{"formula": "V3Ru", "sg": "Pm-3n", "case": "on the lattice of V3Co", "xc": "HSE", "remark": "doubtful: the average over energy may be far from the value at the Fermi level itself, and can even change the other way", "density of electronic states g(E) within roughly 0.2 eV on either side of the Fermi level [states/eV per atom]": 0.540}
{"formula": "Al2GaSb3", "sg": "P3m1", "case": "P = 4 GPa", "xc": "HSE", "computed energy gap [eV]": 1.50}
{"formula": "AuPdCa2", "sg": "Fm-3m", "case": "+1% (110) biaxial strain, out-of-plane dimension fixed", "xc": "r²SCAN", "lowest optical-branch frequency at the BZ center (negative for an imaginary mode) [cm-1]": 47.99}
{"formula": "PtRbCsH2", "sg": "R3m", "xc": "HISS", "computed energy gap [eV]": 3.36}
{"formula": "Al3Ag4", "sg": "Immm", "case": "+2% (001) biaxial strain, out-of-plane dimension fixed", "xc": "PET-MAD-S 1.6 (machine-learned potential)", "strain energy [meV per atom]": 7.276, "mean in-plane stress σ_∥ (positive = tensile) [GPa]": 3.396}
{"formula": "tantalum diphosphide", "sg": "C2/m", "xc": "GGA-PBEsol", "computed energy gap [eV]": 0.00}
{"formula": "BaSbAsO6", "sg": "P312", "case": "P = 16 GPa", "xc": "r²SCAN", "remark": "without LO-TO splitting", "highest optical phonon frequency at Γ [cm-1]": 772}
{"formula": "Cd3PbSSe3", "sg": "Pmm2", "xc": "GGA-PBEsol", "remark": "without LO-TO splitting", "highest optical phonon frequency at Γ [cm-1]": 254}
{"formula": "Li3RhO4", "sg": "Cmmm", "xc": "LAK", "remark": "not the ground state; doubtful: it includes the strain energy of another functional's geometry", "ΔH_f [eV/atom]": -1.72}
{"formula": "BeZn2STeSe", "sg": "C2", "xc": "GGA-PBEsol", "conduction-band effective mass [mₑ]": 0.18}
{"formula": "WNbSSe3", "sg": "P3m1", "case": "-0.8% (0001) biaxial strain", "xc": "r2SCAN+D3(BJ)", "out-of-plane strain ε_⊥ for the (0001) orientation [%]": 0.260}
{"formula": "Ti2CSi", "sg": "Imm2", "xc": "vdW-DF2", "volume per atom [Å^3/atom]": 13.0}
{"formula": "GeAs2Te4", "sg": "R-3m", "case": "+1.2% (0001) biaxial strain", "xc": "LDA", "volume per atom [Å^3/atom]": 26.9}
{"formula": "Sn3SiGe3C3", "sg": "Cm", "xc": "GGA-PBEsol", "remark": "doubtful: the cell and its end members may not have kept one structure", "ΔH_mix relative to Sn3Si4C3 (Cm) and Sn3Ge4C3 (Cm) [meV per atom]": 57.13}
{"formula": "In2HgCaF10", "sg": "P-1", "xc": "HSE", "remark": "doubtful: it includes the strain energy of another functional's geometry", "ΔH_f [eV/atom]": -2.66}
{"formula": "ordered AlP0.2As0.4Sb0.4", "sg": "Imm2", "xc": "r²SCAN", "computed energy gap [eV]": 1.30}
{"formula": "Cu2BeBr2Cl2", "sg": "Fmm2", "xc": "PBEsol+D3(BJ)", "remark": "doubtful: it includes the strain energy of another functional's geometry", "ΔH_mix relative to BeCu2Cl4 (I-42m) and BeCu2Br4 (I-42m) [meV per atom]": 2.052}
{"formula": "GaCu2BS4", "sg": "I-4", "xc": "GGA-PBEsol", "harmonic mean of the directional hole effective masses [mₑ]": 0.858, "Voigt–Reuss–Hill shear modulus [GPa]": 49.00, "polycrystalline Young's modulus (Hill) [GPa]": 127.2, "elastic tensor component C11 [GPa]": 147.1, "elastic tensor component C12 [GPa]": 81.50}
{"formula": "TiCu3LiTe4", "sg": "P-43m", "case": "+1.5% (111) biaxial strain", "xc": "HSE", "lowest optical-branch frequency at the BZ center (negative for an imaginary mode) [cm-1]": 55.99}
{"formula": "Cu2SiS3", "sg": "Cmc21", "case": "+1% [100] uniaxial strain", "experiment": "unstrained Cu2SiS3 (Cc): band gap = 2.56 eV (powder)", "xc": "LDA", "computed minimum direct band gap [eV]": 1.473}
{"formula": "Al2Ga4AsSb5", "sg": "P3m1", "xc": "r²SCAN", "remark": "without LO-TO splitting", "highest optical phonon frequency at Γ [cm-1]": 332}
{"formula": "β-hafnium molybdate", "case": "+3% [100] uniaxial strain", "xc": "HISS", "computed energy gap [eV]": 5.25}
{"formula": "aluminium phosphide", "sg": "P42/mnm", "case": "-3% [001] uniaxial strain", "experiment": "unstrained AlP (F-43m): smallest direct gap = 3.62 eV (experimental value from Madelung's handbook)", "xc": "GW (G₀W₀@r2SCAN)", "computed minimum direct band gap [eV]": 3.427}
{"formula": "AlCuPd2", "sg": "I4/mmm", "xc": "r2SCAN+rVV10", "volume per atom [Å^3/atom]": 13.4}